{"formula": "IrCu2Al3", "sg": "Fmm2, orthorhombic", "case": "at 6 GPa", "xc": "r2SCAN", "electronic DOS in a window of about ±0.2 eV centered on the Fermi energy [states/eV per atom]": 0.291}
{"formula": "Y2PtZn", "sg": "P4/mmm", "xc": "PBEsol", "electronic DOS in a window of about ±0.2 eV centered on the Fermi energy [states/eV per atom]": 0.607, "average vF [10⁵ m/s]": 4.557, "Hill shear modulus [GPa]": 39.25, "aggregate Young's modulus Y (VRH) [GPa]": 102.3, "single-crystal elastic constant C11 [GPa]": 139.7, "single-crystal elastic constant C12 [GPa]": 71.64}
{"formula": "La2CuAl", "sg": "P4/mmm, tetragonal", "xc": "PET-OMAD-S (machine-learned potential)", "remark": "doubtful: it relaxed to a cell whose proportions differ from the given one's by over 8%", "bulk modulus B0 [GPa]": 57}
{"formula": "CuSbS2", "sg": "P3m1, trigonal", "experimental value": "CuSbS2 (chalcostibite, Pnma): highest zone-centre phonon = 335 cm⁻¹ (film, Raman)", "xc": "LDA", "remark": "without LO-TO splitting", "highest optical phonon frequency at Γ [cm-1]": 344}
{"formula": "Fe5Mo3", "sg": "Im-3m, cubic", "case": "+3.6% biaxial strain in the (111) plane, other dimensions held", "xc": "EAM (force field)", "E_strain [meV atom⁻¹]": 47.28, "average in-plane normal stress (+ tensile, − compressive) [GPa]": 14.96}
{"formula": "TaWCN", "sg": "Pmm2, orthorhombic", "case": "+2% biaxial strain in the (001) plane", "xc": "PBE", "electronic DOS in a window of about ±0.2 eV centered on the Fermi energy [states/eV per atom]": 0.067}
{"formula": "cubic double perovskite Ba2BiTaO6", "case": "-0.8% biaxial strain in the (001) plane", "experimental value": "Ba2BiTaO6 (R-3): band gap = 3.2 eV (film, 40 nm, optical absorption)", "xc": "HSE06", "theoretical energy gap [eV]": 3.7}
{"formula": "cubic SrZrO3", "sg": "Pm-3m", "xc": "GW (G₀W₀@PBE)", "theoretical energy gap [eV]": 5.0}
{"formula": "SiO2", "sg": "P6_322, hexagonal", "case": "-1.5% biaxial strain in the (11-20) plane", "experimental value": "SiO2 (amorphous): electron mass = 0.5 m_e (film, tunnelling effective mass, thermally grown thin oxide, Fowler-Nordheim tunnelling)", "xc": "PBE+D3", "remark": "doubtful: the cell may not be fully relaxed", "electron band mass [m0]": 0.56}
{"formula": "Sn2ZrTiO6", "sg": "Pmm2", "case": "+2% uniaxial strain along [001]", "xc": "HSE03", "theoretical smallest direct gap [eV]": 2.668}
{"formula": "ThCr2Si2-type LaCo2P2", "sg": "I4/mmm", "case": "spins ferromagnetic", "experimental value": "LaCo2P2 (I4/mmm): net moment = 0.184 μB/atom (at 2 K, from Arrott plots of the magnetisation, on a single crystal)", "xc": "PBEsol", "remark": "doubtful", "magnetic moment [μ_B/atom]": 0.2}
{"formula": "TlF", "sg": "F-43m, cubic", "xc": "PBE", "remark": "doubtful", "reciprocal of the direction-averaged inverse hole effective mass [m0]": 1.798}
{"formula": "Sn7ZnSe8", "sg": "Cm, monoclinic", "xc": "HSE06@PBE", "theoretical energy gap [eV]": 0.6}
{"formula": "NaAuRe2O8", "sg": "I-4, tetragonal", "xc": "PBEsol", "D_calc [g/cm3]": 7.281, "average nearest-neighbour interatomic distance [Å]": 1.860, "lattice constant a [Å]": 5.398, "lattice constant c [Å]": 11.28, "average of the 4 shortest interatomic distances from the Na site [Å]": 2.452}
{"formula": "Sn4Ge7Si", "sg": "P3m1, trigonal", "xc": "PET-OMAD-S (machine-learned potential)", "atomic volume [A^3/atom]": 26}
{"formula": "ScGa2AlN4", "sg": "Cmm2, orthorhombic", "xc": "LDA", "remark": "doubtful: it includes the strain energy of another functional's geometry", "configurational energy (P4mm ordering taken as zero) [meV atom⁻¹]": -14.34}
{"formula": "LiTiO2", "sg": "R3m, rhombohedral", "experimental value": "LiTiO2 (Fm-3m): density = 3.8 g/cm³ (powder, cubic, disordered Li and Ti)", "xc": "PBE", "lattice constant a [Å]": 2.898, "lattice constant c [Å]": 15.65, "D_calc [g/cm3]": 3.799, "average nearest-neighbour interatomic distance [Å]": 2.069}
{"formula": "zinc-blende ZnS", "sg": "F-43m", "case": "-1% biaxial strain in the (001) plane", "experimental value": "unstrained ZnS (sphalerite, F-43m): band gap = 3.6 eV", "xc": "GW (G₀W₀@LDA)", "theoretical smallest direct gap [eV]": 3.393}
{"formula": "Al2AsSb", "sg": "P-4m2", "xc": "PBE", "D_calc [g/cm3]": 3.885, "average nearest-neighbour interatomic distance [Å]": 2.560, "lattice constant a [Å]": 4.232, "lattice constant c [Å]": 5.980, "average of the 4 shortest interatomic distances from the Al site [Å]": 2.593}
{"formula": "Cs2Tl2Br3Cl3", "sg": "Fmm2, orthorhombic", "case": "+1.6% uniaxial strain along [010]", "xc": "r2SCAN", "electron band mass [m0]": 0.29}
{"formula": "In5Al3N4P4", "sg": "P3m1, trigonal", "case": "+2% biaxial strain in the (0001) plane", "xc": "PBE", "E_strain [meV atom⁻¹]": 7.140, "average in-plane normal stress (+ tensile, − compressive) [GPa]": 3.026}
{"formula": "RbKMg2F6", "sg": "P4/mmm, tetragonal", "xc": "PET-MAD-S 1.6 (machine-learned potential)", "formation energy [eV/atom]": -3.6}
{"formula": "Si7C", "sg": "P-43m, cubic", "xc": "PET-MAD-S 1.6 (machine-learned potential)", "empirical Vickers hardness estimate [GPa]": 10.09, "aggregate compressional wave velocity VP [km/s]": 8.816, "transverse sound velocity vt of the polycrystalline aggregate [km/s]": 5.159, "Debye temperature ΘD from the average sound velocity [K]": 659.3}
{"formula": "cubic BaTiO3", "sg": "Pm-3m", "case": "started as Pmmm", "xc": "HSE06", "remark": "doubtful: it includes the strain energy of another functional's geometry", "ΔE (vs. P4mm phase) [meV atom⁻¹]": 10.16}